Computed values

Na1 Se2 Ta1 (P-6m2, #187) was studied in optB88-vdW, where its formation energy from the elements equals -1.0 eV atom⁻¹.
Mo2Cu (I4/mmm) was studied in TPSS, where its formation energy from the elements equals 0.3 eV atom⁻¹.
Within PET-OMat-S (machine-learned potential), Al5 As3 N2 (Imm2, #44) is found to have a formation energy from the elements of -0.6 eV atom⁻¹.
Within DFT-LDA, Be1 Cd1 Te4 Zn2 (P-42m, #111) is found to have a formation energy from the elements of -0.3 eV atom⁻¹.
Au2 Sc1 Ti1 (P4/mmm, #123) was studied in r²SCAN, where its formation energy from the elements equals -0.6 eV atom⁻¹.
Ge1 Hf2 N1 (P63/mmc, #194) was studied in PET-OMat-S (machine-learned potential), where its formation energy from the elements equals -1.2 eV atom⁻¹.
L12 Cu3Al was studied in HSE, where its formation energy from the elements equals -0.2 eV atom⁻¹. Measurements on Cu3Al (phase not stated) find a formation enthalpy of -16.8 kcal/mol (298 K).
Ir1 Li1 Se2 (P-3m1, #164) was studied in DFT-LDA, where its formation energy from the elements equals -0.7 eV atom⁻¹.
cubic MgZrF6 was studied in DFT-LDA, where its formation energy from the elements equals -3.9 eV atom⁻¹.
Within GGA-PBEsol, GdOF (P4/nmm) is found to have a formation energy from the elements of -3.8 eV atom⁻¹. As measured, GdOF (R-3m) has a formation enthalpy of -1201 kJ/mol (powder, 298 K, oxide melt drop solution calorimetry).
Within r2SCAN+D3(BJ), Al2 Au2 S1 Se3 (Pm, #6) is found to have a formation energy from the elements of -0.7 eV atom⁻¹.
Ge4 Se5 Sr1 (Immm, #71) was studied in GGA-PBEsol, where its formation energy from the elements equals -0.6 eV atom⁻¹.
Cd3 Mg3 S4 Se2 (P4mm, #99) was studied in r2SCAN+SOC (remark: doubtful: it includes the strain energy of another functional's geometry), where its formation energy from the elements equals -1.1 eV atom⁻¹.
As4 Mg5 Sr1 (P-3m1, #164) was studied in TPSS (remark: doubtful: it includes the strain energy of another functional's geometry), where its formation energy from the elements equals -0.9 eV atom⁻¹.
Within SevenNet-0+D3(BJ) (machine-learned potential), Sb4O2S2TeSe (Cm) is found to have a formation energy from the elements of -0.6 eV atom⁻¹.
Ba1 Ga1 Pd1 Si2 (I4mm, #107) was studied in GGA-PBEsol, where its formation energy from the elements equals -0.6 eV atom⁻¹.
Ga1 H4 In1 K2 (Amm2, #38) was studied in DFT-LDA, where its formation energy from the elements equals -0.3 eV atom⁻¹.
Co3 Ga1 Hf3 In2 Ni3 (Imm2, #44) was studied in r²SCAN, where its formation energy from the elements equals -0.4 eV atom⁻¹.
Within RPA@r2SCAN, Nb1 V1 (Fd-3m, #227) (remark: doubtful: it includes the strain energy of another functional's geometry) is found to have a formation energy from the elements of 0.1 eV atom⁻¹.
Cu2 Mn1 S3 Si1 Te1 (Cm, #8) was studied in PET-OMat-S (machine-learned potential) (remark: not the ground state), where its formation energy from the elements equals -0.4 eV atom⁻¹.
Within TM, CaMg2Ga2 (I4/mmm) (remark: doubtful: the cell isn't fully relaxed) is found to have a formation energy from the elements of -0.3 eV atom⁻¹.
Within GGA-PBEsol, Al5N2P3 (Imm2) is found to have a formation energy from the elements of -0.7 eV atom⁻¹.
Within SevenNet-l3i5 (machine-learned potential), Na1 Rb5 S2 Te1 (P4/mmm, #123) is found to have a formation energy from the elements of -1.0 eV atom⁻¹.
Within r²SCAN, B2 Ca1 Ge1 O6 (R-3, #148) is found to have a formation energy from the elements of -2.6 eV atom⁻¹.